crystal & symmetry & system & method & remark & result & lab value \\
\hline
AgCu3Cl4 & I-42m & - & DFT-r2SCAN & - & mean electron effective mass 0.27 electron masses & - \\
ordered Mo0.5W0.5F5 & P-1 & - & rVV10 & - & shear modulus (Hill average) 13.69 GPa; Young's modulus (Hill average) 33.14 GPa; highest zone-centre vibration of the computed cell 688.7 cm⁻¹; largest spin moment on one atom 0.812 μB; energy of mixing from MoF5 and WF5 in the C2/c structure -26.55 meV/atom; Poisson's ratio (Hill average) 0.210 & - \\
W2TiSb & P4_2/mmc & - & DFT-PBEsol & without LO-TO splitting & highest zone-center phonon frequency 346 cm⁻¹ & - \\
WHfGe2Si2 & P4mm & - & PET-OMAD-S (machine-learned potential) & - & lowest optical phonon at the zone centre (negative if imaginary) 110.8 cm⁻¹ & - \\
BaPtCuZn & R3m & - & DFT-PBEsol & - & bulk modulus 62 GPa & - \\
Al3Rh2Ti & Pm & - & DFT-PBEsol & - & longitudinal speed of sound in a polycrystal 5.949 km/s; transverse speed of sound in a polycrystal 2.972 km/s; elastic Debye temperature 407.9 K & - \\
LaEuPo2 & P4/mmm & - & HSE12 & - & volume 37 Å³ per atom & - \\
InV2 & I4/mmm & - & r²SCAN+D3(BJ) & - & volume 16 Å³ per atom & - \\
zinc metatitanate & Cmc2_1 & - & MACE-MPA-0 (machine-learned potential) & - & formation energy -2.5 eV per atom & ZnTiO3 (R-3): formation enthalpy = -309.1 kcal/mol (298 K) \\
ordered Sc2S0.5Se2.5 & C2/m & - & DFT-r2SCAN & - & formation energy -1.9 eV per atom & - \\
Sr2La2NaLiS2Se4 & Amm2 & - & MS0 & - & hole mass (harmonic mean over directions) 1.131 m_e & - \\
kagome iron germanide & - & -1.2% uniaxial strain along [1-100] & r²SCAN+rVV10 & - & density of states within about 0.2 eV of the Fermi level 0.534 states/eV per atom; spin polarisation near the Fermi level 0.92 %; largest spin moment on one atom 2.339 μB; energy relative to the unstrained cell 1.476 meV/atom; uniaxial stress, positive in tension -2.733 GPa & unstrained FeGe (B35-type hexagonal kagome (CoSn type), P6/mmm): ordered moment = 1.5 μB (single crystal, for Fe, neutron scattering) \\
selenium trioxide & R-3c & - & DFT (LDA) & doubtful: it includes the strain energy of another functional's geometry & formation energy -0.5 eV per atom & SeO3 (tetragonal, P-421c): formation enthalpy = -167 kJ/mol \\
MgYAuAg & F-43m & - & DFT (LDA) & - & elastic constant C44 21.95 GPa; Poisson's ratio (Hill average) 0.398; longitudinal speed of sound in a polycrystal 3.702 km/s; transverse speed of sound in a polycrystal 1.524 km/s; elastic Debye temperature 190.9 K & - \\
SnCu2Cl6 & R3 & +3% biaxial strain in the (0001) plane, other dimensions held & r²SCAN+D3(BJ) & - & mean distance to the nearest neighbour 2.270 Å; shortest distance from Cl to its first shell of neighbours 2.238 Å; longest distance from Cl to its first shell of neighbours 2.247 Å & - \\
CrCdInF6 & P312 & - & DD-RSH-CAM & - & net magnetic moment 0.3 μB per atom & - \\
Ta4NiIr7 & C2/m & - & MACE-MPA-0 (machine-learned potential) & - & bulk modulus 323 GPa & - \\
BaSn2O3 & C2/c & - & DFT-PBEsol & - & calculated smallest direct gap 1.523 eV & - \\
BiGaCl6 & P312 & - & rVV10 & - & mean electron effective mass 0.80 electron masses & - \\
Ga2Sc2YN5 & I4/mmm & - & DFT-PBEsol & - & lowest optical phonon at the zone centre (negative if imaginary) -167.6 cm⁻¹ & - \\
Pt2RbCsFr2H4 & Amm2 & - & DFT-PBEsol & - & shear modulus (Hill average) 5.15 GPa; Young's modulus (Hill average) 13.94 GPa; highest zone-centre vibration of the computed cell 1984 cm⁻¹; energy of mixing from Fr3CsPt2H4 and CsRb3Pt2H4 in the Amm2 structure 3.959 meV/atom; Poisson's ratio (Hill average) 0.352; longitudinal speed of sound in a polycrystal 1.791 km/s & - \\
ordered Ga2Se1.5Te1.5 & Cm & - & rVV10 & doubtful: it relaxed to a cell whose proportions differ from the given one's by over 8% & volume 28 Å³ per atom & - \\
Zr2N2O & I4/mmm & - & DFT-PBEsol & - & lowest optical phonon at the zone centre (negative if imaginary) 163.1 cm⁻¹; mean electronic relative permittivity 5.914; long-wavelength refractive index (mean over directions) 2.432 & - \\
GaInNAs & R3m & - & MACE-MPA-0 (machine-learned potential) & without LO-TO splitting & highest zone-center phonon frequency 472 cm⁻¹ & - \\
In3AuP4 & I-42m & - & DFT-r2SCAN & without LO-TO splitting & highest zone-center phonon frequency 315 cm⁻¹ & - \\
AlRh3 & P6_3/mmc & - & PET-MAD-S 1.6 (machine-learned potential) & - & volume 14 Å³ per atom & - \\
Pb2ScNaO6 & R3 & +1% biaxial strain in the (10-10) plane & MACE-MPA-0 (machine-learned potential) & - & energy relative to the unstrained cell 1.348 meV/atom; mean in-plane stress, positive in tension 1.532 GPa & - \\
GeAlSbSe & P3m1 & - & BEEF-vdW & - & formation energy -0.3 eV per atom & - \\
L12 MnPt3 & Pm-3m & -1.6% biaxial strain in the (110) plane & PET-OMat-S (machine-learned potential) & without LO-TO splitting & highest zone-center phonon frequency 212 cm⁻¹ & - \\
ordered Ba0.5Sr0.5O4 & C2 & - & r²SCAN+D3(BJ)-ATM & - & density of states within about 0.4 eV of the Fermi level 1.020 states/eV per atom; energy of mixing from BaO4 and SrO4 in the C2/c structure 11.29 meV/atom & - \\
Al2Ga2PAs3 & P3m1 & - & DFT-HSE06 & - & calculated band gap 1.9 eV & - \\
Ag2Li2SeS & Pm & - & DFT-HSE06 & doubtful: it includes the strain energy of another functional's geometry & energy of mixing from LiAgS and LiAgSe in the Pmn21 structure 3.626 meV/atom & - \\